Computed values

1. Na2GeO2(OH)2·5H2O (P21, no. 4): HSE06 hybrid DFT theoretical least direct gap 6.23 eV, theoretical band gap with spin-orbit coupling 6.11 eV
2. MgZr2F10 (C2/c, no. 15): HSE06 hybrid DFT theoretical least direct gap 8.24 eV, theoretical band gap with spin-orbit coupling 8.24 eV
3. BaSrGe (P4/nmm, no. 129): HSE06 hybrid DFT theoretical least direct gap 0.27 eV, theoretical band gap with spin-orbit coupling 0.22 eV, theoretical least direct gap with spin-orbit coupling 0.22 eV
4. CaFeO3 (P21/c, no. 14): HSE06 hybrid DFT theoretical least direct gap 0.68 eV
5. MnInGaF6 (P312, no. 149): HSE06 hybrid DFT theoretical least direct gap 4.74 eV
6. Ba2CdSe3 (Pnma): HSE06 hybrid DFT theoretical least direct gap 2.59 eV, theoretical band gap with spin-orbit coupling 2.47 eV, theoretical least direct gap with spin-orbit coupling 2.47 eV
7. RbCuPaSe3 (Cmcm): HSE06 hybrid DFT theoretical least direct gap 2.14 eV
8. Rb3CeAc2S6 (C2/m, no. 12): HSE06 hybrid DFT theoretical least direct gap 3.24 eV
9. Mg2NiO3 (C2/m, no. 12): HSE06 hybrid DFT theoretical least direct gap 5.42 eV
10. KPbPuCl6 (P42nm): r²SCAN+U theoretical least direct gap 2.03 eV, theoretical band gap with spin-orbit coupling 1.76 eV
11. MgZrN2 (I41/amd, no. 141): HSE06 hybrid DFT theoretical least direct gap 1.60 eV, theoretical band gap with spin-orbit coupling 1.57 eV
12. CaNb2O4 (Pbcm, no. 57): GW (G0W0@r²SCAN) theoretical least direct gap 2.38 eV, quasiparticle weight at valence top 0.76, quasiparticle weight at conduction bottom 0.77, theoretical band gap with spin-orbit coupling 2.09 eV, theoretical least direct gap with spin-orbit coupling 2.35 eV
13. FeCrO3 (R-3, no. 148): GW (G0W0@r²SCAN) theoretical least direct gap 1.64 eV, theoretical band gap with spin-orbit coupling 1.59 eV, distance between the two spins' valence tops 1.14 eV, distance between the two spins' conduction bottoms 1.90 eV, quasiparticle weight at valence top 0.66, quasiparticle weight at conduction bottom 0.63 [experiment: FeCrO3 (alloy, R-3c): band gap = 1.67 eV (diffuse reflectance at room temperature)]
14. C8H7O2RbTe (P21/c): HSE06 hybrid DFT theoretical least direct gap 2.74 eV, theoretical band gap with spin-orbit coupling 2.57 eV, theoretical least direct gap with spin-orbit coupling 2.70 eV
15. ordered Sr0.5Ca0.5O (I41/amd, no. 141): GW (G0W0@r²SCAN) theoretical least direct gap 6.01 eV, quasiparticle weight at valence top 0.77, quasiparticle weight at conduction bottom 0.85, theoretical band gap with spin-orbit coupling 5.99 eV, theoretical least direct gap with spin-orbit coupling 5.99 eV
16. Na2Sn(OH)6 (R-3): r²SCAN+rVV10 theoretical least direct gap 4.38 eV, theoretical band gap with spin-orbit coupling 4.19 eV